First-principles data

CuCl (No. 225)
functional: GFN1-xTB (tight binding)
cell volume per atom: 16.7 Å³/atom
measured: CuCl (P63mc): volume 21.25 Å³/atom (diffraction)

Fe₃TlTe₃ (No. 176), uniaxial strain ∥ [0001]: +0.8%
functional: PBE
cell volume per atom: 23.6 Å³/atom
measured: unstrained Fe3TlTe3 (P63/m): volume 22.84 Å³/atom (diffraction)